Simulation summary

We ran DFT (PBE) on AgAlSeS (space group I212121) and found that its atomic volume is 23.4 A^3/atom.

When SrAuBi (space group P63/mmc) (+0.5% isotropic strain within the (10-10) plane) is calculated with DFT (PBE), the atomic volume is 31.0 A^3/atom. Measurements on unstrained SrAuBi (P63/mmc) find a volume of 28.80 Å³/atom (diffraction).

When LiPt2InF8 (space group I422) is calculated with DFT (PBE), the calculated band gap is 1.02 eV.

When Ba3NbV2O9 (space group P1) is calculated with PBE+U, the atomic volume is 14.0 A^3/atom.

When cubic BaCl2 (space group Fm-3m) is calculated with HSE06 hybrid DFT, the calculated lowest direct bandgap is 6.903 eV.

We ran r2SCAN+D3(BJ) on HgCl (space group I4/mmm) (+2% isotropic strain within the (100) plane) and found that its unit cell dimension c is 11.27 angstrom, its calculated density is 7.168 g cm⁻³, its maximum first-shell Hg–neighbour separation r_max is 2.583 angstrom and its strain component in the direction normal to (100) is -3.552 %. As measured, unstrained HgCl (calomel, tetragonal, I4/mmm) has a = 4.478, c = 10.91 Å. As measured, unstrained HgCl (tetragonal, I4/mmm) has a density of 7.15 g/cm³ (293 K).

When MgSnO2 (space group P4mm) is calculated with MACE-MPA-0+D3(BJ) (machine-learned potential), the atomic volume is 17.1 A^3/atom.

When Hf2Co12P7 (space group P-6) (NM calculation) is calculated with LAK (remark: doubtful), the density of states within about 0.4 eV of the Fermi energy is 0.763 states/eV per atom.

We ran DFT (PBE) on TiCu (space group R-3m) (on the lattice of TiAl) and found that its density of states within about 0.2 eV of the Fermi energy is 1.555 states/eV per atom.

We ran SevenNet-0 (machine-learned potential) on Lu2GaAlO6 (space group Cm) and found that its formation energy per atom is -2.95 eV/atom.

When Hg5S3Se2 (space group I-4m2) is calculated with DFT (PBEsol) (remark: without LO-TO splitting), the highest optical phonon frequency at Γ is 258 cm-1.

When ReSnTe4 (space group P3m1) is calculated with vdW-DF-cx (remark: doubtful: it includes the strain energy of another functional's geometry), the formation energy per atom is 0.21 eV/atom.